DFT results

KLaS2 [P63/mmc] | LDA | volume: 27.3 Å³/atom [observed: KLaS2 (R-3m): volume 28.79 Å³/atom (300 K, diffraction)]
MgMn2P2 [P-3m1] | LDA | volume: 14.3 Å³/atom
ScRhZnAu [Pmmm] | PBEsol | density of states within about 0.2 eV of the Fermi level: 0.487 states/eV per atom | mean Fermi velocity: 4.824 10⁵ m/s | shear modulus (Hill average): 48.06 GPa | Young's modulus (Hill average): 130.4 GPa | Drude plasma energy (mean over directions): 4.992 eV | resistivity times mean free path, ρλ (mean over directions): 11.88 10⁻¹⁶ Ω m²
HfTaV [Imma] | PBEsol | bulk modulus: 160 GPa
CuAl3P2Se2 [P-4m2] | PET-OMat-S+D3(BJ) (machine-learned potential) | elastic constant C44: 47.99 GPa | Poisson's ratio (Hill average): 0.300 | longitudinal speed of sound in a polycrystal: 5.948 km/s | transverse speed of sound in a polycrystal: 3.179 km/s | elastic Debye temperature: 384.9 K
MgBi2 [I4122] | HLE17 | electron effective mass: 0.09 m_e
PbHgSSe [P3m1] | PBEsol | hole mass (harmonic mean over directions): 0.542 m_e | shear modulus (Hill average): 14.82 GPa | Young's modulus (Hill average): 40.40 GPa | elastic constant C11: 74.72 GPa | elastic constant C12: 34.23 GPa
HfPtCu4 [F-43m] | PET-OMat-S (machine-learned potential) (remark: without LO-TO splitting) | highest zone-center phonon: 347 cm-1
Sc5Co4Ni [P4/mmm], [100] axis strained uniaxially by +1.6% | r²SCAN | volume: 15.7 Å³/atom
HfZr3Ge2N2 [P3m1] | r²SCAN | density: 8.274 g/cm³ | mean distance to the nearest neighbour: 2.407 Å | lattice constant a: 3.278 Å | lattice constant c: 13.49 Å | mean distance from the Ge site to its 12 nearest neighbours: 3.059 Å
TiIrGeSi [P4mm] | r²SCAN | density of states within about 0.2 eV of the Fermi level: 0.528 states/eV per atom | mean Fermi velocity: 3.936 10⁵ m/s | Drude plasma energy (mean over directions): 4.665 eV | Drude plasma energy (in the basal plane): 4.847 eV | Drude plasma energy (along c): 4.278 eV | resistivity times mean free path, ρλ (mean over directions): 12.27 10⁻¹⁶ Ω m²
Si4GeC3 [P-43m], +0.8% isotropic strain within the (001) plane | r²SCAN | lowest optical phonon at the zone centre (negative if imaginary): 216.0 cm⁻¹
MnPt4 [I4/m] | PBEsol (remark: not the ground state) | transverse speed of sound in a polycrystal: 2.039 km/s | elastic Debye temperature: 278.7 K
ZrAuRh [I4mm] | SevenNet-0 (machine-learned potential) (remark: without LO-TO splitting) | highest zone-center phonon: 151 cm-1
BeCu2GeS4 [I-42m], in the unit cell of BeCu2SiS4 | MGGAC | calculated band gap: 1.12 eV
Ca2Ti2SnSiO10 [C2] | MACE-MPA-0 (machine-learned potential) | volume: 12.8 Å³/atom
Ag5In [P-6m2] | r²SCAN | density of states within about 0.2 eV of the Fermi level: 0.267 states/eV per atom | Drude plasma energy (mean over directions): 7.799 eV | Drude plasma energy (in the basal plane): 7.764 eV | Drude plasma energy (along c): 7.867 eV | resistivity times mean free path, ρλ (mean over directions): 10.87 10⁻¹⁶ Ω m² | resistivity times mean free path, ρλ (in the basal plane): 10.44 10⁻¹⁶ Ω m²
BaSrSi [Pnma] | LDA (remark: without LO-TO splitting) | highest zone-center phonon: 224 cm-1
Sb4O7 [P-1] | r2SCAN-L | hole mass (harmonic mean over directions): 1.852 m_e
CsZn4P2As [P4/mmm] | r2SCAN+D3(BJ) | calculated smallest direct gap: 0.488 eV
SrAgNiZn [R3m] | LDA (remark: doubtful: it includes the strain energy of another functional's geometry) | formation energy: -0.09 eV/atom
CsBaAs [P4/nmm] | PBEsol (remark: without LO-TO splitting) | highest zone-center phonon: 118 cm-1
NbMo4 [Fmmm] | rVV10 | density of states within about 0.4 eV of the Fermi level: 0.551 states/eV per atom
Ba2OsO6 [P-3m1] | LDA | formation energy: -2.31 eV/atom